Simulation summary

With CHGNet 0.3.0 (machine-learned potential), we obtain for SnGe4Te5 [Cm] (+2% uniaxial strain along [100]) a volume of 28.5 Å³/atom.
Calculations on EuCu2Al3 intermetallic [P6/mmm] with r2SCAN+SOC yield a largest spin moment on one atom of 6.374 μB and a largest orbital moment on one atom, in size of 0.452 μB.
With r2SCAN, we obtain for TiMo4Ge3 (titanium molybdenum germanide) [I4/mmm] an elastic constant C33 of 253.4 GPa, an elastic constant C44 of 73.28 GPa, a Poisson's ratio (Hill average) of 0.353, a longitudinal speed of sound in a polycrystal of 5.483 km/s, a transverse speed of sound in a polycrystal of 2.616 km/s and an elastic Debye temperature of 353.6 K.
Calculations on Fe2AlB2 MAB phase (up-up-down spin configuration) with MS-B86bl yield a theoretical band gap of 0.00 eV. Measurements on Fe2AlB2 (Cmmm) find a band gap of 0 eV (metallic, no gap).